Calculated properties

PdNiGeSi [Pmc2₁, orthorhombic] by DFT-PBE => volume per atom 14.4 Å³/atom
In3Ga3Al2As8 [Pm] by DFT-PBEsol => ΔHf -0.28 eV atom⁻¹
NaO [P-62m] by HSE06@PBE => theoretical largest spacing between adjacent energy levels near the Fermi level 3.801 eV, theoretical HOMO-LUMO gap 3.801 eV
InPS₄ [I4̄, tetragonal], Sn at the P position (SnP), site fraction 1/5 by DFT (LDA) => ΔE_sub 1.46 eV
BaSrBiCl(110) surface [P4/mmm, tetragonal], thickness t = 13.2 Å by DFT-PBEsol => E_vac − E_CBM 3.00 eV
SnCdTe₂ [R3̄m, rhombohedral] by DFT-PBEsol => length of lattice vector a 4.365 Å, length of lattice vector c 21.05 Å
B1 CdS by DFT-PBEsol => Hill-averaged shear modulus GH 37.96 GPa, Young's modulus (Voigt–Reuss–Hill average) 99.00 GPa, c11 143.0 GPa, c12 54.67 GPa, c44 34.32 GPa, Hill-averaged Poisson ratio 0.304 [experiment: CdS (P63mc): Young's modulus = 41 GPa (polycrystal, 298 K), Poisson's ratio = 0.364 (isotropic average of measured elastic constants); CdS (hexagonal, P63mc): shear modulus = 15 GPa (polycrystal, 293 K)]
TaNbC [P3m1, trigonal], vanadium at the Nb position, x_V = 25% by DFT-PBE => electronic density of states near the Fermi level (within about 0.4 eV) 0.409 states/eV per atom
VTeSe, Ta substituting for V in a sheet, 25% Ta by DFT (LDA) => separation of the outermost nuclei along the surface normal 3.372 Å, average distance from the dopant site to its 6 nearest neighbors 2.640 Å, relative variation of the area per atom 2.290 %
Fe₃CoB₂(110) surface [Fmm2, orthorhombic], thickness t = 7.0 Å by DFT (r2SCAN) (remark: doubtful) => E_vac − EF 4.23 eV
alpha-LiGaO₂, neutral missing Li atom (VLi), 28-atom supercell, elemental reference states by SevenNet-l3i5 (machine-learned potential) => formation enthalpy 4.47 eV
Y2C2IBr [Cm], sheet, 1 layer by PBE+D3(BJ) (remark: doubtful) => E_vac − EF 4.33 eV
Sn2Ge3Se2TeS2 [Cm] by SevenNet-l3i5 (machine-learned potential) => Debye characteristic temperature from elastic data 150.6 K
monoclinic InGaO₃(100) surface [C2/m, monoclinic], thickness t = 19.4 Å by SevenNet-0 (machine-learned potential) => surface formation energy 0.37 J m-2
rutile TiO₂ [P4₂/mnm, tetragonal] by GLLB-SC => theoretical minimum direct band gap 3.739 eV [experiment: smallest direct gap = 3.2 eV (rutile)]
ordered Hf₀.₈Zr₀.₂N [I4/m, tetragonal], Cl at the N position (ClN) (next to 5 Hf and 1 Zr), x_Cl = 20% by DFT (r2SCAN) => electronic density of states near the Fermi level (within about 0.4 eV) 0.307 states/eV per atom
SnC₂Si₂ [Cm, monoclinic] by DFT (r2SCAN) => volume per atom 14.4 Å³/atom
Li₂TaNbO₆ [R3, rhombohedral] by DFT-PBEsol => εs 40.9
NaBiSSe [Pmn21], (100) surface, 8.4 Å film by DFT-PBE => ionization potential 4.51 eV
HfSSe, 2D form by AM05 => ionization potential 5.77 eV
La₄Y₂O₉(001) surface [C2/m, monoclinic], thickness t = 8.8 Å by WC => surface formation energy 0.74 J m-2
CsK₃IBr₃ [Pm3̄m, cubic], neutral missing K atom (VK), 32-atom supercell, elemental reference states by DFT (r2SCAN) => formation enthalpy 4.94 eV
Al₃As₂Sb(112̄0) surface [P3m1, trigonal], thickness t = 10.3 Å by DFT-PBE => E_vac − E_CBM 4.48 eV
α-MoCl3 [C2/m], Se substituting for Cl (site 1 of 2), 1 in 24 by r2SCAN+rVV10 => total spin moment ms of the cell 1 Bohr magnetons, largest local spin magnetic moment μ_spin 1.546 Bohr magnetons
Mg₂ZnCd₃O₆ [Cm, monoclinic] by DFT (LDA) => ΔHf -1.88 eV atom⁻¹
Bi2Se2IBr [Pmn21] by MS2 (remark: doubtful: it relaxed to a cell whose proportions differ from the given one's by over 8%) => volume per atom 33.1 Å³/atom
CdHgSTe [P3m1, trigonal], vanadium at the Cd position, with 11.1% vanadium and +0.8% equibiaxial strain parallel to (0001) in the ordered crystal's frame by DFT (LDA) (remark: doubtful: the moment doesn't fit the electron count, so bands are partly filled on this k-mesh) => total spin moment ms of the cell 2.25 Bohr magnetons, largest local spin magnetic moment μ_spin 2.265 Bohr magnetons
Sn4As3P [Pm-3m], neutral As vacancy, 32-atom cell, from the pure elements by PET-OMat-S (machine-learned potential) => formation enthalpy 0.78 eV
ThFeB₄ [Cmmm, orthorhombic] by DFT (r2SCAN) => ρ_calc 8.575 g cm⁻³, mean nearest-neighbour distance 2.009 Å, length of lattice vector a 7.394 Å, b lattice parameter 9.516 Å, length of lattice vector c 3.646 Å, mean bond length at the Fe site for 11-fold coordination 2.369 Å
WMoP₃As [Cm, monoclinic], neutral missing W atom (VW), supercell size: 36 atoms by DFT (r2SCAN) => electronic density of states near the Fermi level (within about 0.4 eV) 0.316 states/eV per atom
w-BN [P63mc], (10-10) surface, 11.1 Å film by revPBE (remark: doubtful: it includes the strain energy of another functional's geometry) => surface formation energy 1.81 J m-2
zinc-blende AlAs [F-43m], (110) surface, 6.0 Å film by DFT-PBEsol => theoretical minimum direct band gap 0.523 eV [experiment: bulk AlAs (zincblende, F-43m): smallest direct gap = 3.03 eV (300 K, excitonic gap, photoluminescence)]